Formula  Space group  Case  Method  Remark  Result  experiment
L10 NiCu  P4/mmm, #123  -  DFT (PBE)  -  atomic volume 11.4 Å3/atom  -
TiWRuCu  P4mm, #99  -  r2SCAN meta-GGA  -  atomic volume 14.3 Å3/atom  -
MoCu2Al  F-43m, #216  -  DFT (PBEsol)  -  bulk modulus K 161 GPa  -
diamond cubic Si  Fd-3m  at 6 GPa  r2SCAN+rVV10  -  atomic volume 19.0 Å3/atom  Si (Fd-3m) at ambient pressure: volume 20.02 Å³/atom (diffraction)
NaInF2  R-3m, #166  -  r2SCAN meta-GGA  -  density ρ 4.918 g/cm³; mean nearest-neighbour (NN) spacing 2.186 Å; lattice parameter a 3.146 Å; cell length c 20.77 Å; average distance from the In site to its 2 nearest neighbors 2.173 Å  -
AgCuSn2  P-3m1, #164  -  MACE-MPA-0 (machine-learned potential)  -  wavenumber of the lowest-lying optical phonon at the Brillouin zone centre (negative if imaginary) 77.71 cm-1  -
TiWN2  P-6m2, #187  -  DFT (PBEsol)  -  Debye characteristic temperature from elastic data 723.8 K  -
Mo  Im-3m  -  DFT (PBEsol)  doubtful  room-temperature resistivity 5.3 uOhm cm  resistivity 5.2 μΩ cm (293 K)
BeCdSeTe  Pmm2  -  DFT (PBEsol)  -  Debye characteristic temperature from elastic data 239.0 K  -
zinc-blende CdS  F-43m  +2.4% biaxial strain in the (001) plane  PBEsol+D3  -  average electron effective mass 0.12 m₀  unstrained CdS (wurtzite, P63mc): electron mass 0.208 m_e
B2 CoAl  -  -0.8% biaxial strain parallel to (001)  DFT (PBEsol)  -  room-temperature resistivity 3.8 uOhm cm  unstrained CoAl (Pm-3m): resistivity 16.6 μΩ cm
cubic perovskite CsCaCl3  Pm-3m, #221  -  DFT (PBE)  -  atomic volume 32.8 Å3/atom  -
Ni3Si  Pm-3m  -  r2SCAN meta-GGA  -  mean magnitude of the group velocity on the Fermi surface 1.718 10⁵ m/s; direction-averaged Drude plasma frequency 1.978 eV; orientationally averaged ρλ figure of merit 22.67 10⁻¹⁶ Ω m²  -
ordered CdS0.5Te0.5  P-4m2, #115  -  HSE06 hybrid DFT  -  calculated band gap 1.39 eV  -
antifluorite K2S  -  under uniaxial strain of +3% in the [111] direction  DFT (PBEsol)  -  wavenumber of the lowest-lying optical phonon at the Brillouin zone centre (negative if imaginary) 123.7 cm-1; lattice thermal conductivity at room temperature, averaged over x, y and z 3.066 W/mK; κ_ph(300 K) perpendicular to the c axis 3.163 W/mK; lattice thermal conductivity parallel to c (300 K) 2.871 W/mK; mean κ_lat of the monoisotopic crystal at room temperature 3.085 W/mK  -
TiTaCu2  Pmmm, #47  -  r2SCAN meta-GGA  -  bulk modulus K 164 GPa  -
epsilon-TiH2  I4/mmm, #139  -  DFT-LDA  -  atomic volume 6.8 Å3/atom  volume 7.25 Å³/atom (diffraction)
Zr2TiN3  P-3m1, #164  -  DFT (PBE)  -  N(E) within ~0.2 eV of E_F 0.357 states/eV per atom  -
rock-salt NbC  Fm-3m  -  DFT (PBEsol)  -  N(E) within ~0.2 eV of E_F 0.361 states/eV per atom; mean magnitude of the group velocity on the Fermi surface 8.164 10⁵ m/s; direction-averaged Drude plasma frequency 7.580 eV; orientationally averaged ρλ figure of merit 7.063 10⁻¹⁶ Ω m²  -
ordered Zr0.5Hf0.5C  P-6m2, #187  -  DFT (PBEsol)  without LO-TO splitting  highest-frequency Γ mode without LO–TO splitting 637 cm-1  -
fcc Pd  -  -  r2SCAN meta-GGA  -  atomic volume 14.9 Å3/atom  volume 14.71 Å³/atom (diffraction)
Ge3Si  P3m1  -1.5% biaxial strain in the (0001) plane  DFT (PBEsol)  -  bulk modulus K 84 GPa  -
B2 TiRu  Pm-3m  -  r2SCAN meta-GGA  -  atomic volume 14.4 Å3/atom  volume 14.42 Å³/atom (diffraction)
NiRhAl  P3m1  -  DFT (PBEsol)  -  N(E) within ~0.2 eV of E_F 0.583 states/eV per atom; mean magnitude of the group velocity on the Fermi surface 4.436 10⁵ m/s; G_Hill 90.60 GPa; E_VRH 235.9 GPa; elastic stiffness constant C11 337.1 GPa; elastic stiffness constant C12 123.5 GPa  -
delafossite ScCuO2  R-3m, #166  -  DFT-LDA  doubtful  direction-averaged hole mass m_h (harmonic mean) 0.887 m₀  -
Heusler YCu2In  Fm-3m  -  PET-OMAD-S (machine-learned potential)  -  bulk modulus K 90 GPa  -
antifluorite Li2Te  -  -  r2SCAN meta-GGA  -  atomic volume 23.2 Å3/atom  volume 22.93 Å³/atom (diffraction)
fcc Li  -  +3.6% biaxial strain parallel to (110)  r2SCAN meta-GGA  -  room-temperature resistivity 8.3 uOhm cm  unstrained Li (Im-3m): resistivity 9.26 μΩ cm (given as conductivity)
GaScIn2N4  I-4m2  -  r2SCAN meta-GGA  -  calculated band gap 0.57 eV  -
hexagonal La2O3  P-3m1, #164  -  DFT (PBEsol)  doubtful  direction-averaged hole mass m_h (harmonic mean) 1.879 m₀  -
WMoCGe  P3m1, #156  -  MACE-MPA-0 (machine-learned potential)  -  G_Hill 77.40 GPa; E_VRH 207.6 GPa; elastic stiffness constant C11 319.2 GPa; elastic stiffness constant C12 150.3 GPa; elastic stiffness constant C13 165.5 GPa; elastic stiffness constant C33 362.3 GPa  -
ordered Cd0.5Zn0.5Se  P-4m2, #115  -  HSE06 hybrid DFT  -  calculated band gap 1.54 eV  Cd0.5Zn0.5Se (alloy, F-43m): band gap 2.1 eV (experimental value quoted from Adachi's 2009 compilation)